Task: estimate the DFT-r2SCAN result for AlAs₃O₉ (Cc, monoclinic) (remark: signs depend on the cell's orientation).
Answer: r51 -0.32 pm/V, r53 -0.28 pm/V, r62 -0.07 pm/V and r21 -0.01 pm/V

Task: estimate the DFT-r2SCAN result for La₂YO₃ (P3̄m1, trigonal).
Answer: plasma energy ħω_p along a 4.6 eV and plasma frequency ωp along c 4.9 eV

Q: What does HSE06 + spin-orbit coupling give for electron carriers in Pd₃S (Cmcm, orthorhombic)?
A: The Seebeck coefficient at 600 K and a carrier concentration of 1e+18 cm⁻³ is 3 uV/K, the Seebeck coefficient at 600 K and a carrier concentration of 1e+19 cm⁻³ is 3 uV/K, the Seebeck coefficient at 600 K and a carrier concentration of 1e+20 cm⁻³ is 1 uV/K and the Seebeck coefficient at 600 K and a carrier concentration of 1e+21 cm⁻³ is -15 uV/K.

Task: estimate the DFT-r2SCAN result for CuSbTeO6 (P-31c) (remark: has imaginary modes; may be too low, without LO-TO splitting).
Answer: maximum phonon frequency 625 cm⁻¹

Q: What does r²SCAN + spin-orbit coupling give for electron carriers in barium carbide (BaC₂) (C2/c, monoclinic)?
A: The (PF/τ)_max (300 K) is 4.0 ×10¹⁰ W/(m K² s), the (PF/τ)_max (600 K) is 11 ×10¹⁰ W/(m K² s) and the (PF/τ)_max (900 K) is 22 ×10¹⁰ W/(m K² s).

Task: estimate the HSE06 + spin-orbit coupling result for electrons in BaSrAs6 (Cm).
Answer: (PF/τ)_max (300 K) 8.9 ×10¹⁰ W/(m K² s), (PF/τ)_max (600 K) 27 ×10¹⁰ W/(m K² s) and (PF/τ)_max (900 K) 51 ×10¹⁰ W/(m K² s)

Q: What does r²SCAN+rVV10 give for PtS2 (Pbca) (remark: has imaginary modes; without LO-TO splitting)?
A: The highest-frequency Γ mode without LO–TO splitting is 459 cm⁻¹.
In the lab, PtS2 (P-3m1) shows a highest zone-centre phonon of 343 cm⁻¹ (film, Raman).

Task: estimate the DFT-r2SCAN result for lead chlorapatite (Pb₅(PO₄)₃Cl) (remark: has imaginary modes; without LO-TO splitting).
Answer: highest-frequency Γ mode without LO–TO splitting 1083 cm⁻¹

Task: estimate the r²SCAN+rVV10 result for yttrium thiophosphate (YPS₄) (P1̄, triclinic) (at 300 K).
Answer: 50% quantile of the κL-weighted phonon frequency distribution 38 cm⁻¹ and 90% quantile of the κL-weighted phonon frequency distribution 108 cm⁻¹

Task: estimate the DFT-r2SCAN result for Gd₄Al₄O₁₁ (Pm, monoclinic).
Answer: average phonon frequency of the Gd atoms 129 cm⁻¹, average phonon frequency of the Al atoms 417 cm⁻¹ and average phonon frequency of the O atoms 451 cm⁻¹

Task: estimate the r²SCAN + spin-orbit coupling result for La₅AgSe₈ (I4̄, tetragonal).
Answer: Seebeck coefficient at zero doping and 900 K with 1/τ(E) ∝ DOS(E) -723 uV/K

Q: What does DFT-r2SCAN give for ZnBeS₂ (Cm, monoclinic)?
A: The C46 is 12.2 GPa.

Q: What does DFT-r2SCAN give for magnesium iodate (Mg(IO₃)₂) (P2₁, monoclinic) (remark: signs depend on the cell's orientation)?
A: The electronic contribution to the electro-optic coefficient r22 is 2.80 pm/V, the electronic contribution to the electro-optic coefficient r43 is 2.49 pm/V, the electronic contribution to the electro-optic coefficient r32 is 2.22 pm/V, the electronic contribution to the electro-optic coefficient r61 is 2.33 pm/V, the electronic contribution to the electro-optic coefficient r12 is 2.10 pm/V and the electronic contribution to the electro-optic coefficient r63 is -0.01 pm/V.

Q: What does DFT-r2SCAN give for Cu₂HgSiS₄ (I4̄2m, tetragonal)?
A: The specific heat at constant volume at 298 K is 0.366 kJ/(kg K).

Task: estimate the DFT-r2SCAN result for CoSbS₃ (Pnma, orthorhombic).
Answer: root-mean-square displacement of Co along one axis at 298 K 0.075 angstrom, root-mean-square displacement of Sb along one axis at 298 K 0.120 angstrom and root-mean-square displacement of S along one axis at 298 K 0.090 angstrom

Task: estimate the r²SCAN+U result for K₂Fe(SO₄)₂·2H₂O (P1̄, triclinic).
Answer: rms displacement of K along the a axis at 298 K 0.157 angstrom, rms displacement u_rms of K along [010] at T = 298 K 0.128 angstrom, square root of the c-axis mean-square displacement (MSD) of K at 298 K 0.152 angstrom, rms displacement of Fe along the a axis at 298 K 0.097 angstrom, rms displacement u_rms of Fe along [010] at T = 298 K 0.109 angstrom and square root of the c-axis mean-square displacement (MSD) of Fe at 298 K 0.108 angstrom